Within mBEEF, a neutral indium vacancy (V_In) (site 2 of 5) in ordered In0.625Al0.375As (space group Cm, #8) (32-atom cell) (remark: doubtful: the moment doesn't fit the electron count, so bands are partly filled on this k-mesh) is found to have a M_tot per cell of 1.114 μB and a maximum spin magnetic moment on a single atom of 0.321 μB.

Within r²SCAN+rVV10, ZnRh2(001) surface (space group I4/mmm, #139) (5.5 Å film) (remark: doubtful: it includes the strain energy of another functional's geometry) is found to have a surface formation energy of 3.2 J/m².

Within r2SCAN meta-GGA, a neutral La interstitial in LaN2 (space group I4/mmm) (24-atom cell, La-rich) is found to have a defect formation enthalpy ΔHf of 5.0 eV.

CoW2 (space group I4/mcm, #140) was studied in SCAN+rVV10, where its computed band gap Eg equals 0.0 eV.

In substituting for Mn in AlB2-type MnB2 (space group P6/mmm) (1 in 8) was studied in LAK, where its N(E) within ~0.4 eV of EF equals 0.226 states/eV per atom, its spin polarization ratio near the Fermi energy equals -20.75 %, its M_tot per cell equals 3.17 μB and its maximum spin magnetic moment on a single atom equals 3.573 μB.

Ba2CaCr2O6 (space group I4/mmm) was studied in HISS, where its computed widest gap in the density of states around EF equals 2.644 eV, its computed electronic gap between occupied and empty levels equals 2.644 eV and its maximum spin magnetic moment on a single atom equals 2.530 μB.

Within TASK, nickel replacing indium (Ni_In) in zinc-blende indium phosphide (1 in 16) is found to have a M_tot per cell of 3 μB and a maximum spin magnetic moment on a single atom of 1.372 μB.

chalcopyrite copper gallium sulfide (space group I-42d, #122) was studied in LAK, where its computed widest gap in the density of states around EF equals 1.618 eV and its computed electronic gap between occupied and empty levels equals 1.618 eV. Measurements on it find a band gap of 2.53 eV (with an exciton binding energy of 29 meV added, extrapolated to 0 K, by photoluminescence, on a single crystal).

Within HSE06 hybrid DFT, a neutral Se vacancy (site 5 of 6) in RaGa2SiSe6 (space group P1) (30-atom cell) is found to have a computed widest gap in the density of states around EF of 2.904 eV and a computed electronic gap between occupied and empty levels of 2.904 eV.

The (100) surface of Fe3Al (space group I4/mmm) (6.0 Å film) was studied in r2SCAN meta-GGA, where its work function φ equals 4.9 eV.

A neutral Zr vacancy in Zr6Ti12O (space group R-3m) (38-atom cell) was studied in r2SCAN meta-GGA, where its average outward relaxation of the first-neighbor shell around the defect equals -0.042 angstrom and its maximum host-atom displacement equals 0.167 angstrom.

Within r2SCAN meta-GGA, InPtSr(001) surface (space group P213, #198) (3.5 Å film) is found to have a N(E) within ~0.2 eV of EF of 0.907 states/eV per atom.